Simulation summary

| Compound | Space group | Case | measured | Method | Remark | Mean atomic volume [A^3/atom] |
|---|---|---|---|---|---|---|
| BaAg₂SiSe₂S₂ | Fmm2, orthorhombic | - | - | r²SCAN+D3(BJ) | - | 24.1 |
| ordered Mg₀.₅Cd₀.₅S | P4̄m2, tetragonal | - | - | r²SCAN+D4 | - | 23.7 |
| L21 NbNi₂Ga | - | - | - | MS-B86bl | - | 13.0 |
| Cu₂InBTe₂Se₂ | P1, triclinic | - | - | HISS | - | 23.1 |
| KCoO₂ | P4/nmm, tetragonal | -2% biaxial strain in the (001) plane | unstrained KCoO2 (P4/nmm): volume = 14.36 Å³/atom (diffraction) | r2SCAN | not the ground state | 14.0 |
| sphalerite-type CdSe | - | -1% biaxial strain in the (110) plane | unstrained CdSe (P63mc): volume = 28.05 Å³/atom (diffraction) | HSE06 | - | 28.7 |
| MgScIrPb | F4̄3m, cubic | - | - | MACE-MPA-0 (machine-learned potential) | - | 19.1 |
| InGaPBi | P3m1, trigonal | - | - | HSE06 | - | 28.6 |
| NaLiTa₂S₄ | P3̄m1, trigonal | - | - | PBEsol | - | 16.4 |
| LiBC₄As₄ | P4̄3m, cubic | - | - | PET-OMat-S (machine-learned potential) | - | 31.0 |
| MgCd2STe2 | C2 | - | - | HSE06 | doubtful | 27.8 |
| RbNa₂H₃ | Immm, orthorhombic | +0.75% uniaxial strain along [001] | - | LDA | - | 16.7 |
| YSc₂GaN₄ | Cmmm, orthorhombic | - | - | PBEsol | - | 11.5 |
| Ti₂ZnSi | P4/mmm, tetragonal | - | - | rMS-RPBEl | - | 14.9 |
| ordered ScTe₀.₅Se₀.₅ | R3m, rhombohedral | - | - | r2SCAN | - | 22.7 |
| CaAg₂Sn | Fm3̄m, cubic | - | - | r2SCAN | - | 21.5 |